CdHg$_{2}$ZnTe$_{4}$ in R3m, no. 160 was studied in DFT (PBEsol), where its arithmetic mean of the Voigt and Reuss shear moduli equals 15.32 GPa, its Young's modulus (Voigt–Reuss–Hill average) equals 41.09 GPa, its elastic stiffness c11 equals 66.67 GPa, its elastic stiffness c12 equals 32.66 GPa, its elastic stiffness c13 equals 28.85 GPa and its elastic stiffness c33 equals 74.44 GPa.

In experiments on unstrained GeSe (Pnma), the band gap is 1.2 eV (optical). alpha-germanium(II) selenide in Pnma, no. 62 (+3% biaxial strain in the (001) plane, other dimensions held) was studied in HSE06 hybrid DFT, where its theoretical band gap E$_{g}$ equals 1.6 eV.

Within HSE06 hybrid DFT, Al6MoO12 in R-3 is found to have a cell parameter a of 8.574 Å, a length of lattice vector c of 8.027 Å, a density of 4.385 g/cm3 and a mean nearest-neighbour distance of 1.856 Å.

monoclinic Y₂FeCoGe₄ (yttrium iron cobalt germanide) in C2, #5 (ordered, space group C2) was studied in HSE06 hybrid DFT, where its theoretical band gap E$_{g}$ equals 0.0 eV.

Within rev-vdW-DF2, Al$_{2}$SeS in P2$_{1}$/m, no. 11 is found to have a volume per atom of 24 Å³/atom.

Within r2SCAN meta-GGA, AgLiCdSiS$_{4}$ in I-4, no. 82 is found to have a ΔE$_{f}$ of -0.9 eV atom⁻¹.

BaZrTiO5 in C2/c was studied in HSE06 hybrid DFT, where its strong-absorption onset (α = 10 μm⁻¹) equals 5.749 eV, its R(589 nm) equals 10.67 %, its 589 nm refractive index equals 1.970, its optical constant k at λ = 589 nm equals 0.000, its 193 nm refractive index equals 2.635 and its optical constant k at λ = 193 nm equals 0.819.

Within PET-OMat-S (machine-learned potential), InGaAl₂N₃P in Ima2, #46 is found to have a volume per atom of 14 Å³/atom.

Mn$_{2}$FeSn$_{3}$ in Cmmm, no. 65 was studied in DFT-LDA, where its total magnetic moment per atom equals 0.9 Bohr magnetons per atom.

Within HSE06+D3, C$_{4}$H$_{10}$Cl$_{2}$N$_{10}$Zn in C2/c, no. 15 is found to have a theoretical band gap E$_{g}$ of 5.8 eV.

Within DFT-LDA, C$_{3}$H$_{6}$S in P2$_{1}$/c, no. 14 (remark: doubtful) is found to have a hole conductivity effective mass (directional harmonic mean) of 3.570 m0.

Within r2SCAN meta-GGA, Tl3SbBr6 in Fm-3m is found to have a density of 5.077 g/cm3, a mean nearest-neighbour distance of 3.075 Å, a cell parameter a of 11.67 Å and a first-shell ⟨d⟩ at the Tl site of 3.913 Å.

C$_{16}$H$_{4}$I$_{4}$N$_{4}$ in P-1, no. 2 was studied in DFT-LDA (remark: doubtful), where its hole conductivity effective mass (directional harmonic mean) equals 1.340 m0.

Au$_{2}$SnSb in P-6m2, no. 187 was studied in r2SCAN meta-GGA, where its density equals 11.23 g/cm3, its mean nearest-neighbour distance equals 2.843 Å, its cell parameter a equals 4.399 Å, its length of lattice vector c equals 5.598 Å and its mean distance d$_{avg}$ of the 8 nearest atoms from the Au site equals 2.875 Å.

Ge$_{3}$SeTe$_{2}$ in P3m1, no. 156 was studied in r2SCAN meta-GGA, where its cell parameter a equals 4.103 Å, its length of lattice vector c equals 10.87 Å, its density equals 5.787 g/cm3 and its mean nearest-neighbour distance equals 2.756 Å.

Within HSE06 hybrid DFT, In$_{5}$MnPt$_{6}$ in Immm, no. 71 is found to have a ΔE$_{f}$ of -0.6 eV atom⁻¹.

MoPt$_{2}$Se$_{5}$Te in Cm, no. 8 was studied in optPBE-vdW, where its volume per atom equals 24 Å³/atom.

Experiment gives unstrained SiC (51-layer polytype, R3m) a volume of 10.34 Å³/atom (diffraction). 27H-carborundum (-0.5% biaxial strain in the (0001) plane) was studied in r2SCAN meta-GGA, where its volume per atom equals 10 Å³/atom.

NaGaSe2 in Ibam (on the lattice of AgGaSe2) was studied in HSE06+D3 (remark: doubtful), where its hole conductivity effective mass (directional harmonic mean) equals 0.589 m0.

Sc2AsBi in P4/mmm was studied in r2SCAN meta-GGA, where its ΔE$_{f}$ equals -1.1 eV atom⁻¹.

carbon dioxide in C2/c, no. 15 (at 1.5 GPa) was studied in HSE06+D3(BJ) (remark: doubtful), where its hole conductivity effective mass (directional harmonic mean) equals 2.654 m0.

Zn3STe2 in P3m1 (-0.5% uniaxial strain along [1-100]) was studied in HSE06 hybrid DFT, where its theoretical band gap E$_{g}$ equals 1.2 eV.

MoReS$_{2}$Te$_{2}$ in Imm2, no. 44 (+0.8% biaxial strain in the (001) plane) was studied in r2SCAN meta-GGA, where its longest Te–neighbour distance in the first coordination sphere equals 2.909 Å and its out-of-plane strain ε$_{⊥}$ for the (001) orientation equals -0.892 %.

Within GAM, CdHg2S3 in Cc is found to have a volume per atom of 28 Å³/atom.

NdY$_{2}$O$_{4}$Cl in P4/mmm, no. 123 was studied in MACE-MPA-0 (machine-learned potential) (remark: without LO-TO splitting), where its highest-frequency Γ mode without LO–TO splitting equals 527 cm-1.

Within r2SCAN meta-GGA, AlGa$_{2}$NAs$_{2}$ in Imm2, no. 44 is found to have a volume per atom of 18 Å³/atom.

Within optB88-vdW, LaLuV$_{2}$O$_{8}$ in I-4m2, no. 119 (-0.8% biaxial strain in the (100) plane) is found to have a theoretical direct band gap of 2.973 eV.

FeRhAu in P4/nmm was studied in MACE-MPA-0 (machine-learned potential), where its elastic stiffness c44 equals 60.65 GPa, its ν$_{VRH}$ equals 0.356, its longitudinal sound velocity v$_{l}$ (polycrystalline) equals 4.141 km s⁻¹, its polycrystalline shear wave velocity equals 1.958 km s⁻¹ and its θ$_{D}$ from elastic constants equals 266.1 K.

Within r2SCAN meta-GGA, WSO$_{6}$ in Cmmm, no. 65 (remark: doubtful) is found to have a hole conductivity effective mass (directional harmonic mean) of 2.509 m0.

Within SCAN+rVV10, HfTi$_{2}$Ga$_{4}$ in Immm, no. 71 is found to have a volume per atom of 16 Å³/atom.

Within HSE06 hybrid DFT, Cs2Rb2KCuBi2 in R-3m is found to have a density of 4.533 g/cm3, a mean nearest-neighbour distance of 3.357 Å, a cell parameter a of 6.411 Å, a length of lattice vector c of 29.55 Å and a first-shell ⟨d⟩ at the Bi site of 2.606 Å.

Within MS-PBEl, In$_{5}$BiSe$_{9}$ in Cm, no. 8 (remark: doubtful: it includes the strain energy of another functional's geometry) is found to have a ΔE$_{f}$ of -0.4 eV atom⁻¹.